rhombohedral ordered Ga₀.₅Al₀.₅P₀.₅Sb₀.₅ (R3m, rhombohedral) was studied in DFT-PBE (remark: doubtful: it includes the strain energy of another functional's geometry), where its formation energy equals -0.23 eV atom⁻¹. orthorhombic Ag₃In (Cmmm, orthorhombic) (+0.5% biaxial strain in the (110) plane) was studied in revTPSS, where its electronic density of states near the Fermi level (within about 0.4 eV) equals 0.287 states/eV per atom. cubic ordered AgI₀.₇₅Br₀.₂₅ (Pm3̄m, cubic) was studied in DFT-PBEsol, where its bulk modulus B0 equals 48 GPa. The (100) surface of Mn2AlB2 MAB phase (Cmmm) (7.2 Å film) was studied in DFT-PBEsol, where its surface energy γ equals 3.54 J/m2. Within DFT (LDA), vanadium dioxide(R) is found to have a lattice constant a of 4.528 Å, a c-axis length of 2.718 Å, a ρ_calc of 4.942 g/cc, a mean nearest-neighbour distance of 1.880 Å and a shortest interatomic distance d_min of 1.880 Å. In the lab, it shows a = 4.53, c = 2.869 Å (rutile, tetragonal high-temperature phase) and a density of 4.65 g/cm³ (C4 (rutile type)). Within DFT-PBE, a slab cut parallel to the (100) plane of Au₅Ag (thickness ≈ 14 Å, indexed as {111} in the underlying cubic cell) is found to have a lattice constant a of 2.963 Å, a b-axis lattice constant of 5.054 Å, a mean nearest-neighbour distance of 2.910 Å and an out-of-plane distance between the outermost atoms of 11.97 Å. Within TPSS, a substitutional silver impurity at the copper site in trigonal Al₂Cu (P3̄m1, trigonal) (on 1 of 9 sublattice sites) (remark: doubtful) is found to have an electronic density of states near the Fermi level (within about 0.4 eV) of 0.259 states/eV per atom. HfSeTe (P3m1) was studied in PBE+D3(BJ), where its electronic density of states near the Fermi level (within about 0.4 eV) equals 0.231 states/eV per atom. Within DFT-PBEsol, a δ′-dititanium nitride(101) slab (11.2 Å slab) is found to have an electron work function of 2.86 eV. a monoclinic CuSn₄AuBi₄(100) slab (C2, monoclinic) (9.9 Å slab) was studied in PBE+D3(BJ), where its calculated band gap Eg equals 0.00 eV. Within PBEsol+D3(BJ), the (100) surface of Cd2ZnS2Se (Imm2) (8.1 Å film) (remark: doubtful: it includes the strain energy of another functional's geometry) is found to have a surface energy γ of 0.64 J/m2. Within DFT-PBE, a hcp ruthenium(0001) slab (P6₃/mmc, hexagonal) (12.9 Å slab) is found to have an electronic density of states near the Fermi level (within about 0.2 eV) of 1.048 states/eV per atom. a rhombohedral PbSnSSe(112̄0) slab (R3m, rhombohedral) (8.4 Å slab) was studied in PBE0@PBE, where its VBM depth below vacuum equals 5.07 eV. a face-centered cubic nickel(001) slab (5.2 Å slab) was studied in DFT-PBEsol, where its electron work function equals 5.03 eV. Experimentally, it has a work function of 5.22 eV ((001) face). Within DFT-PBEsol, Nb substituting for W in Li2ZrWO6 (R3) (1 in 4) is found to have a lattice constant a of 5.172 Å, a c-axis length of 13.93 Å, an average distance from the impurity site to the 6 nearest atoms of 1.985 Å and a volumetric strain based on volume per atom of 0.674 %. Within DFT-PBE, an orthorhombic VFeB₂(010) slab (Amm2, orthorhombic) (7.5 Å slab) is found to have an electron work function of 4.44 eV. Within rSCAN, trigonal Ru₂PtAg (P3m1, trigonal) (remark: doubtful: it includes the strain energy of another functional's geometry) is found to have a formation energy of 0.06 eV atom⁻¹. trigonal MgCd₃Zn₂O₆ (P3m1, trigonal) was studied in DFT-r2SCAN, where its lattice constant a equals 3.396 Å and its c-axis length equals 16.90 Å. Within PBE+SOC, NaCl-type yttrium monosulfide is found to have an electronic density of states near the Fermi level (within about 0.2 eV) of 0.462 states/eV per atom and an average Fermi velocity of 8.504 10⁵ m/s. Neutral fluorine in an interstitial position in tetragonal Ba₂ZrSnO₆ (P4/mmm, tetragonal) (calculated in a cell of 30 atoms) was studied in DFT-PBE, where its maximum atomic displacement in the host lattice equals 1.701 Å. Within DFT-PBEsol, a substitutional antimony impurity at the germanium site (site 2 of 5) in monoclinic ordered Ge₂.₅Si₂.₅C (Pm, monoclinic) (on 1 of 20 sublattice sites) is found to have a lattice constant a of 6.631 Å, a b-axis lattice constant of 3.711 Å, a c-axis length of 9.013 Å, an average distance from the impurity site to the 4 nearest atoms of 2.558 Å and a volumetric strain based on volume per atom of 3.706 %. Within DFT-PBEsol, a neutral lanthanum-site vacancy (13-fold site) in hexagonal La₈Te (P6̄2m, hexagonal) (calculated in a cell of 27 atoms) is found to have an electronic density of states near the Fermi level (within about 0.4 eV) of 1.408 states/eV per atom. GeSn3Si2N8 (Pm) was studied in HSE03, where its calculated band gap Eg equals 2.48 eV. a monoclinic PdPt₂Co₃O₆(010) slab (C2/m, monoclinic) (8.4 Å slab) was studied in DFT-PBEsol, where its net spin moment equals 0.14 μB per atom. tetragonal SiWO₄ (P4̄m2, tetragonal) was studied in rev-vdW-DF2, where its V/N equals 12.2 A^3/atom. an orthorhombic WMo₂(001) slab (Fmmm, orthorhombic) (6.7 Å slab) was studied in DFT-PBE, where its electronic density of states near the Fermi level (within about 0.2 eV) equals 0.989 states/eV per atom. rhombohedral In₅N₂As₃ (R3m, rhombohedral) was studied in DFT-PBEsol, where its formation energy equals 0.11 eV atom⁻¹. A substitutional oxygen impurity at the sulfur site in rhombohedral ordered PbTe₀.₅S₀.₅ (R3̄m, rhombohedral) (on 1 of 7 sublattice sites) was studied in DFT-PBEsol, where its lattice constant a equals 4.370 Å, its c-axis length equals 21.20 Å, its average distance from the impurity site to the 6 nearest atoms equals 2.930 Å and its volumetric strain based on volume per atom equals -0.876 %. A neutral Si vacancy in V5Si3 (P63/mcm) (32-atom cell) was studied in DFT-r2SCAN (remark: doubtful: a missing or small moment may come from starting with too little spin, or none), where its electronic density of states near the Fermi level (within about 0.4 eV) equals 0.790 states/eV per atom. Within PBEsol+U, a substitutional nitrogen impurity at the carbon site (next to 1 Al and 3 V) in hexagonal AlVC₂ (P6₃mc, hexagonal) (dopant: N, 6.25%) (remark: doubtful) is found to have a total magnetic moment per cell of 0.250 Bohr magnetons and a largest atomic spin magnetic moment of 0.104 Bohr magnetons. Within DFT-PBE, a tetragonal cesium lead bromide(100) slab (I4/mcm, tetragonal) (15.9 Å slab) is found to have a VBM depth below vacuum of 5.42 eV. As measured, CsPbBr3 (orthorhombic perovskite, Pnma) has an ionisation energy of 6.53 eV (film, UPS with fitted band onset). monoclinic BaSeS (Cc, monoclinic) was studied in PBE+D3 (remark: doubtful: it includes the strain energy of another functional's geometry), where its formation energy equals -1.46 eV atom⁻¹.